Experiment gives TaN (P-6m2) a volume of 10.78 Å³/atom (diffraction). We ran DFT-PBE on theta-TaN [P-6m2] and found that its mean atomic volume is 11.0 Å3/atom.